{"formula": "Mg3MnFe2Pt6", "sg": "Cmmm, #65", "xc": "HSE06", "remark": "not the ground state; doubtful: the run may have ended in a false, metastable or unconverged electronic or spin state", "density of states within about 0.4 eV of the Fermi level [states/eV per atom]": 0.195, "spin polarisation near the Fermi level [%]": -14.06, "largest spin moment on one atom [μB]": 4.362, "energy of mixing from MgFePt2 and MgMnPt2 in the P4/mmm structure [meV/atom]": -5.850}
{"formula": "Ti2Nb2C3N", "sg": "Cmmm, #65", "xc": "PBEsol", "formation energy [eV/atom]": -1.00}
{"formula": "B2NAs", "sg": "P-4m2", "case": "+0.8% uniaxial strain along [001]", "xc": "HSE06", "mean transverse strain [%]": -0.163}
{"formula": "Pd2AuSn", "sg": "Fm-3m, #225", "xc": "LDA", "density of states within about 0.2 eV of the Fermi level [states/eV per atom]": 0.423, "mean Fermi velocity [10⁵ m/s]": 8.797}
{"formula": "Ru2GaP", "sg": "P4/mmm, #123", "xc": "SCAN", "density of states within about 0.2 eV of the Fermi level [states/eV per atom]": 0.181, "mean Fermi velocity [10⁵ m/s]": 8.491}
{"formula": "chalcopyrite CdGeP2", "case": "-1.5% strain applied along the [001] axis", "xc": "HSE06", "lowest optical phonon at the zone centre (negative if imaginary) [cm⁻¹]": 66.34}
{"formula": "LaMg6In2", "sg": "P4/mmm, #123", "xc": "PBEsol", "remark": "without LO-TO splitting", "highest zone-center phonon [cm-1]": 258}
{"formula": "LaAsS2", "sg": "P1, #1", "case": "fixed ScAsS2 cell", "xc": "HSE06", "calculated smallest direct gap [eV]": 0.304}
{"formula": "TaCo5", "sg": "Cmmm", "xc": "MACE-MPA-0 (machine-learned potential)", "bulk modulus [GPa]": 207}
{"formula": "Rb2PbCl6", "sg": "Fm-3m, #225", "xc": "PET-MAD-S 1.6 (machine-learned potential)", "volume [Å³/atom]": 30.2, "expt.": "volume = 29.63 Å³/atom (diffraction)"}
{"formula": "CuGa3As2Te2", "sg": "P-4m2, #115", "case": "biaxially strained by +1% in the (110) plane, cell otherwise fixed", "xc": "r2SCAN", "lowest optical phonon at the zone centre (negative if imaginary) [cm⁻¹]": 50.64}
{"formula": "Ga2Si2S3O3", "sg": "P1", "xc": "PBEsol", "bulk modulus [GPa]": 53}
{"formula": "Zr3PtNi2Zn3", "sg": "P-62m, #189", "xc": "PET-OMat-S (machine-learned potential)", "bulk modulus [GPa]": 134}
{"formula": "Sn2GeSi9", "sg": "P3m1", "xc": "PBEsol", "lowest optical phonon at the zone centre (negative if imaginary) [cm⁻¹]": 38.08}
{"formula": "BaMgAu2Sn", "sg": "F222", "xc": "HSE06", "density of states within about 0.4 eV of the Fermi level [states/eV per atom]": 0.391}
{"formula": "HgInPTe", "sg": "R3m", "case": "on the lattice of HgInPSe", "xc": "PET-MAD-S 1.6 (machine-learned potential)", "remark": "without LO-TO splitting", "highest zone-center phonon [cm-1]": 337}
{"formula": "Ga5PAs3Sb", "sg": "Imm2, #44", "xc": "r2SCAN", "formation energy [eV/atom]": -0.39}
{"formula": "Sc3InN4", "sg": "Cmmm, #65", "case": "under biaxial strain of +1.5% in the (001) plane", "xc": "PET-MAD-S 1.6 (machine-learned potential)", "volume [Å³/atom]": 11.9}
{"formula": "Sr2Au3Si", "sg": "R-3m, #166", "xc": "PBEsol", "formation energy [eV/atom]": -0.55}
{"formula": "CoNi3", "sg": "R-3m, #166", "case": "under biaxial strain of +0.8% in the (0001) plane", "xc": "HSE06", "volume [Å³/atom]": 11.7}
{"formula": "BaPd", "sg": "R-3m, #166", "xc": "HSE06", "formation energy [eV/atom]": -0.61}
{"formula": "Pb2SSe", "sg": "R-3m, #166", "xc": "r2SCAN", "calculated smallest direct gap [eV]": 0.686, "expt.": "PbS0.5Se0.5 (alloy, Fm-3m): band gap = 0.33 eV (300 K)"}
{"formula": "GeSe", "sg": "I4/mmm, #139", "case": "external pressure of 2 GPa", "xc": "HSE06", "density of states within about 0.2 eV of the Fermi level [states/eV per atom]": 0.116}
{"formula": "Sc4Zr2Al2ON", "sg": "I4/mmm", "xc": "PET-OMat-S (machine-learned potential)", "bulk modulus [GPa]": 113}